Computed values

According to r2SCAN+U, Li2NiTiO4 (P2/m) has a ΔEf of -2.43 eV per atom.

At the Meep, on r2SCAN level, Hf6Sn2As (P-62m) shows an ER of the wire-grid polarizer (WGP) at 365 nm of 28.3 dB and a wire-grid transmission for the passed polarisation at 365 nm of 65 %.

At the DFT (r2SCAN) level, the neodymium chromium boride NdCrB4 (No. 55) (spin-unpolarized) shows a ΔEf of -0.52 eV per atom.

According to Boltzmann equation in r2SCAN, MgAl2GeN4 (No. 121) has a r2SCAN BTE coherent share of κ_lat at room temperature of 0.00 %, a ratio of maximum to minimum directional lattice thermal conductivity at room temperature from the Boltzmann transport equation with the r2SCAN functional of 1.04, a minimum principal component of κph(300 K) from the BTE at the r²SCAN level of 89.98 W m-1 K-1, a mean relative spectral width of the phonon modes at room temperature from Boltzmann transport theory at the r²SCAN level of 0.30 % and an avg. lattice thermal conductivity (LTC) at room temperature with the r2SCAN meta-GGA of 92.4 W m-1 K-1.

At the DFT (r2SCAN) level, the Pt-Al compound Pt2Al (No. 51) shows an incompressibility of 228 GPa.

At the DFT (r2SCAN) level, a (11-23)-oriented surface of Mg-Co-Zn compound Mg2CoZn3 (No. 166) shows a specific surface energy of 1.28 J m-2.

Experiment gives Cu3N (Pm-3m) a density of 5.84 g/cm³ (D0_9). According to DFT (r2SCAN), Cu3N (Pm-3m) has a ρ_calc of 6.25 g/cc, an E_hull (compound itself excluded from the hull) of 242 meV atom⁻¹ and an atomization energy per atom of 3.88 eV per atom.

At the DFT (r2SCAN) level, Cu2MgSnSe4 (I-4) shows a r2SCAN electron-phonon coupling constant λ at a doping of 0.05 holes per atom of 0.135, a logarithmic average frequency of the Eliashberg function α²F(ω) from r2SCAN with 0.05 doped holes per atom of 10.0 meV, an anisotropic Tc at a doping of 0.05 holes per atom (r2SCAN) of 0.0 K and a r2SCAN-calculated critical temperature for superconductivity at a hole doping level of 0.05 per atom of 0.0 K.

When ReB2 (P63/mmc) is measured, the density is 12.68 g/cm³ (hexagonal, theoretical density from lattice). At the rev-vdW-DF2 level, hexagonal rhenium diboride (No. 194) shows a ρ_calc of 12.62 g/cc, an E_hull (compound itself excluded from the hull) of -88 meV atom⁻¹ and a DOS(EF) of 0.21 per eV per atom.

According to DFT (r2SCAN), ZrTaOs (Imma) has a net magnetic moment μ of 0.00 Bohr magnetons per atom.

At the DFT (r2SCAN) level, the lanthanum palladium germanide La3Pd7Ge4 (No. 71) shows an a* − b* of 0.5.

According to r2SCAN+U, the lithium manganese oxide Li4Mn3O8 (No. 12) has a ΔEf of -2.08 eV per atom.

According to Boltzmann equation in r2SCAN, lanthanum copper oxyselenide (LaCuOSe) (No. 129) has a mean relative spectral width of the phonon modes at room temperature from Boltzmann transport theory at the r²SCAN level of 19.49 %.

According to DFT (r2SCAN), silver sulfite (Ag2SO3) (No. 14) (remark: without LO-TO splitting) has a highest-frequency Γ mode without LO–TO splitting of 1013 cm^-1.

According to DFT (r2SCAN), CaRhAl (Pbcm) has a modulus of elasticity in shear of 31 GPa and a modulus of elasticity of 83 GPa.

At the DFT (r2SCAN) level, CrB-type tantalum monoboride shows a square root of the Fermi-surface average of v_F² of 7.52 10⁵ m/s, a ħω_p,a of 4.40 eV, a plasma frequency along the b axis of 5.41 eV and a plasma frequency ωp along c of 5.48 eV.

According to r2SCAN+rVV10, a KBaPSe4(101) slab (No. 62) has a specific surface energy of 0.28 J m-2.

According to r2SCAN+rVV10, OsSbSe (No. 14) has a κL along the highest-κ direction at room temperature (r2SCAN, BTE) of 25.88 W m-1 K-1 and an isotope effect P = κ_pure/κ_nat − 1 on the lattice thermal conductivity at room temperature in vdW-corrected r2SCAN of 3.5 %.

At the DFT (r2SCAN) level, Al4As2O9 (No. 55) shows a ΔEf of -2.64 eV per atom.

According to DFT (r2SCAN), the palladium gold germanide Pd6Au5Ge (No. 71) has a modulus of elasticity in shear of 39 GPa and a modulus of elasticity of 109 GPa.

In experiments on MoS2 (P63/mmc), the highest zone-centre phonon is 470 cm⁻¹ (300 K, infrared reflectivity). According to HSE06+D3, 3R-MoS2 (R3m) has a maximum phonon frequency ω_max at Γ (HSE06, no NAC) of 500 cm^-1, a dS/dΩ of the strongest Raman line with ω > 50 cm⁻¹ (HSE06) of 3813.4 10⁻⁹ per cm and steradian, a fraction of the total integrated Raman intensity in the strongest peak (HSE06) of 61 %, a sum of HSE06 scattering efficiencies of all Raman peaks above 50 cm⁻¹ excluding longitudinal optical phonons of 6202.8 10⁻⁹ per cm and steradian and an ω of the strongest Raman mode in HSE06 of 441 cm^-1.

According to DFT (r2SCAN), the nickel indium antimonide NiInSb (No. 216) (wavelength: 633, thickness: 10) has a colour coordinate b* of 7, a C* (CIE L*C*h) of 10, a solar absorptivity of a planar surface of 44 %, a T_vis (daylight, 10 nm thick film) of 12 %, a width of the hyperbolic energy window of 0.00 eV and a reflectance difference between polarizations at 633 nm of 0 points.

According to r2SCAN, from the Fermi surface, the hafnium boride Hf2B3 (No. 63) has an average plasma frequency of 4.30 eV.

According to HSE06 with spin-orbit coupling where it matters, averaged at 300 K, over all directions, Cu6SnWSe8 (F-43m) has an average hole effective mass (HSE06) of 0.92 m_0.

According to r2SCANh, Sr2Ge3O8 (C2/m) has a net magnetic moment μ of 0.00 Bohr magnetons per atom.

According to r2SCAN+rVV10, the Cs-Au-Bi compound CsAu4Bi4 (No. 137) has a calculated band-gap energy of 0.00 eV.

According to the Boltzmann equation for a metal (r2SCAN, scaled by Ziman's formula, with PBEsol's spin-orbit correction), Sc3SbTe2 (No. 71) has a phonon contribution to the resistivity at 77 K from Ziman's formula with the r2SCAN functional and any spin-orbit coupling (SOC) correction of 5.53 micro-ohm cm.

At the DFT (r2SCAN) level, the Mn-Pt-Zn compound MnPtZn2 (No. 225) shows a ρ_calc of 11.24 g/cc, an E_hull (compound itself excluded from the hull) of 37 meV atom⁻¹, an atomization energy per atom of 3.42 eV per atom and a DOS(EF) of 0.30 per eV per atom.

At the r2SCAN+U level, NiSnF6 (R-3) shows an incompressibility of 30 GPa.

At the Boltzmann equation in r2SCAN+rVV10 level, CuSbS3 (No. 148) shows a r2SCAN BTE coherent share of κ_lat at room temperature of 0.89 %, a ratio of maximum to minimum directional lattice thermal conductivity at room temperature from the Boltzmann transport equation with the r2SCAN functional of 7.99, a vdW-corrected r2SCAN phonon thermal conductivity κph in the direction of poorest heat conduction at room temperature of 2.20 W m-1 K-1, a r2SCAN+vdW average phonon linewidth-to-frequency ratio at room temperature of 2.0 % and a mean κ_lat at room temperature obtained by solving the phonon Boltzmann equation with r2SCAN force constants of 12.47 W m-1 K-1.

According to r2SCAN+rVV10, Rh2Pt7 (P-31m) has a ρ_calc of 19.48 g/cc, an E_hull (compound itself excluded from the hull) of 11 meV atom⁻¹, an atomization energy per atom of 6.07 eV per atom and a DOS(EF) of 1.22 per eV per atom.

At the hybrid DFT (HSE06) level, the yttrium silver telluride Y5AgTe4 (No. 87) shows a calculated band-gap energy of 0.00 eV.